In4P6S18 (P2_1/c) by r2SCANh → formation energy -0.5 eV/atom
Cu2RbS4V (Ama2), at the r2SCAN geometry by G0W0@PBE → computed least direct gap 2.17 eV [experiment: band gap = 1.45 eV (optical measurement)]
Cs2Se8Sn3Zn (P2_12_12_1) by r2SCAN+D3 → lattice constant a 7.847 Å, lattice constant b 12.642 Å, lattice constant c 18.451 Å [experiment: a = 7.815, b = 12.653, c = 18.375 Å (293 K, diffraction, on the paper's own axes)]
ilmenite NiO3Ti (R-3) by LAK → lattice constant a 5.070 Å, lattice constant c 13.917 Å [experiment: a = 5.044, c = 13.819 Å (ilmenite)]
langasite-type Ca3Ga3O14Si2Ta by r2SCAN0 → volume 12 Å³/atom [experiment: volume = 12.35 Å³/atom (diffraction)]
rock-salt RbF (Fm-3m), on the r2SCAN structure by HSE06 with spin-orbit coupling → computed least direct gap 7.75 eV [experiment: band gap = 10.3 eV]
Ba2GdInTe5 (Cmc2_1) by B3LYP → volume 40 Å³/atom [experiment: volume = 35.32 Å³/atom (153 K, diffraction)]
matlockite-type BaClF (P4/nmm) by AM05 → elastic constant C33 60.1 GPa, elastic constant C44 19.3 GPa, elastic constant C66 21.3 GPa [experiment: C33 = 65.6 GPa (sound velocities), C44 = 20.4 GPa (sound velocities), C66 = 23.8 GPa (sound velocities)]
Cu6La4MnS10 (P-1) by r2SCANh → lattice constant a 6.614 Å, lattice constant b 7.304 Å, lattice constant c 8.816 Å, cell angle α 83.55 degrees, cell angle β 74.40 degrees, cell angle γ 89.91 degrees
orthorhombic Ni2Si by PBE → elastic constant C33 324 GPa, elastic constant C44 52.6 GPa, elastic constant C66 66.3 GPa
xenotime O4PYb by r²SCAN → formation energy -3.1 eV/atom [experiment: formation enthalpy = -1937 kJ/mol (powder, 298 K, oxide-melt drop solution calorimetry)]
Ni3Si (Pm-3m) by optB88-vdW → lattice constant a 3.509 Å [experiment: a = 3.504 Å (Cu3Au type)]